C5H11NNiO7S (P21): calculated and measured properties

Volume
- calculated, r2SCAN+rVV10: 8.91 Å³/atom
- lab: 9.33 Å³/atom (293 K, diffraction)